DFT-PBE gives MgZnSe2 (space group P3m1) (P3m1 order with 25% unlike pairs) a cell volume per atom of 25.2 Å3/atom.
GW (G0W0@PBE) predicts that Ga4PAs3 (space group Cm) has a calculated Eg^dir of 1.230 eV. Experimentally, Ga4PAs3 (alloy, F-43m) has a band gap of 1.72 eV (film, photoluminescence).
PET-MAD-S 1.6 (machine-learned potential) predicts that Ru4Pb3Si (space group R3) has an E_form of 0.29 eV per atom.
DFT (LDA) gives rutile WO2 (space group P42/mnm) (-3% biaxial strain in the (001) plane) a N(E) within ~0.2 eV of EF of 0.292 states/eV per atom, an elastic strain energy of 45.27 meV atom⁻¹ and an average in-plane normal stress (+ tensile, − compressive) of -21.78 GPa.
rev-vdW-DF2 predicts that FeNiSSe (space group Pmm2) ((001) biaxial strain, ε = +2%) has a calculated VBM–CBM gap of 0.00 eV.
WC gives zinc-blende ZnSe (space group F-43m) a cell volume per atom of 22.9 Å3/atom. In experiments on it, the volume is 22.55 Å³/atom (diffraction).
PET-OMAD-S (machine-learned potential) predicts that Li2SnMoO6 (space group R-3) ((0001) biaxial strain, ε = -3%) has a cell volume per atom of 10.1 Å3/atom.
DFT-r2SCAN gives PtCo7Ge7Si (space group Cm) a calculated VBM–CBM gap of 0.00 eV.
DFT-PBE gives chalcopyrite zinc germanium diphosphide a Debye temperature derived from elastic moduli of 418.8 K. As measured, it has a Debye temperature of 428 K (chalcopyrite, calorimetric, 0 K value, low-temperature specific heat).
PBEsol+D3(BJ) gives Zn2PI (space group P3m1) an E_form of -0.33 eV per atom.
DFT-PBE gives Ta2VMoP4 (space group Pm) (-2% uniaxial strain along [010]) a cell volume per atom of 15.0 Å3/atom.
r2SCAN+rVV10 predicts that ScInSi2O7 (space group C2) ((010) biaxial strain, ε = +1%) has a CBM effective mass of 0.52 m_0.